Calculated properties

## Ni$_{2}$FeMn in Pmmm, under biaxial strain of -2% in the (001) plane
MEAM (force field) results
strain energy per atom: 8.881 meV/atom
direction-averaged in-plane stress σ$_{ip}$ (positive for tension): -6.208 GPa

## PbAu$_{2}$P$_{2}$ in Cmcm
GGA-PBE results
ΔH$_{f}$: -0.2 eV atom⁻¹

## rutile (titanium dioxide)
LDA results
remark: doubtful: it includes the strain energy of another functional's geometry
ΔH$_{f}$: -3.4 eV atom⁻¹
experimental value: formation enthalpy = -943.9 kJ/mol, or -3.261 eV/atom (298 K, CODATA review of thermochemical data)

## Sn$_{2}$KRbO$_{3}$ in R$\bar{3}$m, under biaxial strain of +1% in the (0001) plane, other dimensions fixed
LDA (VWN) results
computed smallest direct gap: 0.979 eV